Task: estimate the HSE06@PBE result for the (11-20) surface of GaBNP (R3m) (film thickness 6.4 Å).
Answer: calculated band gap 2.12 eV

Task: estimate the HSE06@PBE result for a sheet of α-SnSe (Pnma) (2 layers) (remark: doubtful: the step to a band edge, which was taken from another method's bands, may not hold here).
Answer: calculated band gap 1.23 eV
In the lab, SnSe (alpha phase, Pnma) shows a band gap of 1.4 eV (few layers, film, 6 layers, 4.2 K, scanning tunneling spectroscopy).

Q: What does HSE06@PBE give for a (11-20) surface slab of barium strontium oxide BaSrO2 (t_film ≈ 8 Å, surface ∥ parent {110}_cubic, outermost Ba → Ca)?
A: The calculated band gap is 3.27 eV.

Q: What does DFT (PBEsol) give for a nanosheet of rhombohedral germanium(II) selenide (number of layers: 2)?
A: The calculated band gap is 0.91 eV.
Experimentally, GeSe (Pnma) has a band gap of 1.26 eV (nanostructure, 4 layers, diffuse reflectance).

Q: What does DFT (r2SCAN) give for the hafnium niobium carbide Hf3NbC4 (R-3m)?
A: The calculated band gap is 0.00 eV.

Task: estimate the DFT (PBEsol) result for the (11-20) surface of Hf2Ti2C3N (R-3m) (7.9 Å film).
Answer: calculated band gap 0.00 eV

Q: What does GW (G0W0@PBE) give for the lithium gold nitride Li7Au2N3 (R-3m)?
A: The calculated band gap is 0.47 eV.

Task: estimate the hybrid DFT (HSE06) result for Hf2GeN2O3 (Cmc21).
Answer: calculated band gap 3.32 eV

Q: What does DFT (PBEsol) give for the (0001) surface of gallium aluminum oxide GaAlO3 (R-3) (film thickness 4.4 Å)?
A: The calculated band gap is 2.83 eV.
Experimentally, GaAlO3 (alloy, R-3c) has a band gap of 6.45 eV (film, XPS energy-loss onset).

Task: estimate the DFT (PBEsol) result for the (100) surface of WPtNi (Imm2) (4.1 Å film).
Answer: calculated band gap 0.00 eV

Task: estimate the PBE0@PBE result for TlF3 (R-3c).
Answer: calculated band gap 3.94 eV

Task: estimate the DFT (PBE) result for the (001) surface of cadmium monoxide (Fm-3m) (film thickness 12.0 Å).
Answer: calculated band gap 0.00 eV
Experimentally, bulk CdO (Fm-3m) has an optical gap of 2.5 eV (direct).

Q: What does HSE06@PBE give for Si2SnGe (P-4m2)?
A: The calculated band gap is 0.67 eV.

Q: What does HSE06@PBE give for the (001) surface of MgO (Fm-3m) (4.2 Å film)?
A: The calculated band gap is 4.93 eV.
Experimentally, bulk MgO (rock salt, Fm-3m) has a band gap of 7.83 eV.

Q: What does DFT (r2SCAN) give for Lu2Pd2Pb (P4/mbm)?
A: The calculated band gap is 0.00 eV.

Task: estimate the DFT (PBE) result for the (100) surface of IrSbTe (Pca21) (6.4 Å film).
Answer: calculated band gap 0.45 eV